[r2SCAN] PdIr2Zr in No. 123: a-axis lattice constant = 3.994 Å, unit cell dimension c = 3.913 Å
[GAM] InHfSc2 in No. 123, substitutional Zr impurity at the Sc site (ZrSc), 1-in-16 replacement (remark: doubtful: it includes the strain energy of another functional's geometry): substitution energy = 0.2 eV
[HISS] FePTe in No. 14, (001) face, d_slab = 11.0 Å: work function Φ = 4.8 eV
[HSE06] NaFrH2 in No. 129, (100) face, d_slab = 13.5 Å: EA = 0.8 eV
[MACE-MPA-0 (machine-learned potential)] YAu2In in P63/mmc: V/N = 22 Å³/atom; vs observed: YAu2In (Fm-3m): volume 20.58 Å³/atom (diffraction)
[r2SCAN+rVV10] Au4PdSr in No. 187, neutral Au vacancy (VAu) (6-fold site), supercell of 36 atoms (remark: doubtful): mean density of states in a window of roughly ±0.4 eV centred on EF = 0.237 states/eV per atom
[r2SCAN+D3(BJ)] chalcopyrite InCuSe2, substitutional Zn impurity at the Cu site (ZnCu), 1-in-10 replacement (remark: doubtful: it includes the strain energy of another functional's geometry): substitution energy = -0.1 eV
[r2SCAN] Hf3Y2La2 in No. 38: formation energy from the elements = 0.2 eV per atom
[HSE06] AlTi2C in No. 160: mean density of states in a window of roughly ±0.4 eV centred on EF = 0.288 states/eV per atom
[HSE06] L12 Ir3Ti, substitutional Sc impurity at the Ti site (ScTi), 1-in-8 replacement (remark: doubtful: it includes the strain energy of another functional's geometry): substitution energy = 0.6 eV
[PET-OMat-S (machine-learned potential)] Nb3ZnMg2 in P4/mmm: V/N = 18 Å³/atom
[HSE06] MoPt2-type Pt2W, (010) face, d_slab = 9.9 Å (remark: doubtful: it includes the strain energy of another functional's geometry): surface energy per unit area = 3.2 J m⁻²